DFT results

With r2SCAN, we obtain for HfZrFe10 (Pmmm) a net magnetic moment of 1.89 μB per atom. Calculations on La4Ni2Pd5 (P2/m) with r2SCAN yield a states at the Fermi level per eV per atom of its element (La 5d) of 0.59, a states at the Fermi level per eV per atom of its element (La 4f) of 0.052, a states at the Fermi level per eV per atom of its element (Ni 3d) of 0.54 and a states at the Fermi level per eV per atom of its element (Pd 4d) of 0.16. With r2SCAN, we obtain for EuMg2Si2 (I4/mmm) an interband ε2 (0.5 eV) of 41, an interband ε2 (0.75 eV) of 24, an interband ε2 (1 eV) of 15, an interband ε2 (1.25 eV) of 9.9, an interband ε2 (1.5 eV) of 10 and an interband ε2 (2 eV) of 15. Calculations on Zr4InAsN2 (P-6m2) with r2SCAN yield a volume of 16.7 Å³ per atom. Calculations on CaNi2Si (Cmcm) with r2SCAN yield a volume of 16.7 Å³ per atom. Experimentally, CaNi2Si (P63/mmc) has a volume of 17.16 Å³/atom (diffraction). Calculations on RbTlFe2I8 (C2/m) with r2SCAN+U+rVV10 shifted to the HSE06 gap yield a calculated onset above band gap of 0.07 eV, an onset of direct absorption at 10 per μm of 2.37 eV, a direct absorption at 589 nm of 0.00 per μm and an efficiency of an ideal solar cell 0.5 μm thick by direct absorption of 17.1 %. Calculations on Fr2RbAt3 (P-3m1) with r2SCAN+rVV10 shifted to the HSE06 gap yield a refractive index at 589 nm (across c) of 1.84 and a refractive index at 589 nm (along c) of 1.85. Calculations on KNaRuBr6 (P312) with r2SCAN+rVV10 yield a distance to the next valence band of its spin of 0.48 eV. With r2SCAN, we obtain for Y2Pd5Zn5 (Pmmm) a plasma frequency of 5.10 eV, a rms Fermi velocity of 6.11 ×10⁵ m/s, a resistivity times mean free path of 12.6 ×10⁻¹⁶ Ω m², a lowest plasma frequency of 4.37 eV, a highest plasma frequency of 6.23 eV and a resistivity times mean free path along best axis of 8.62 ×10⁻¹⁶ Ω m². Calculations on Mg4Ag5Al (P4/mmm) with r2SCAN yield a colour CIELAB (L*) of 89, a colour CIELAB (a*) of -4, a colour CIELAB (b*) of -4 and a colour CIELAB (C*) of 6. Calculations on HfZrFeRu (F-43m) with r2SCAN yield an interband ε2 (3 eV) of 22 and an interband ε2 (5 eV) of 12. With r2SCAN+rVV10, we obtain for Y3CBr5 (P-1) an energy above hull of 0.0 meV/atom, a cohesive energy of 4.94 eV/atom and a density of 4.55 g/cm³. With r2SCAN+U+rVV10, we obtain for Rb3LiCr2Br9 (P-3m1) an electron mass (in the ab plane) of 0.51 m_e and an electron mass (along c) of 0.77 m_e. Calculations on Na8CeSi6O18 (R-3m) with r2SCAN yield a gap slope with pressure of 67.3 meV/GPa, a calculated gap slope with log volume of -6.29 eV, a calculated least direct gap slope with log volume of -6.29 eV and a hydrostatic bulk modulus of 93.4 GPa. With r2SCAN+rVV10, we obtain for Cs2SnOS2 (C2/m) a mean electron effective mass of 0.47 electron masses. With r2SCAN+rVV10, we obtain for C8H14I2N2 (Cmce) a mean electron effective mass of 17.00 electron masses.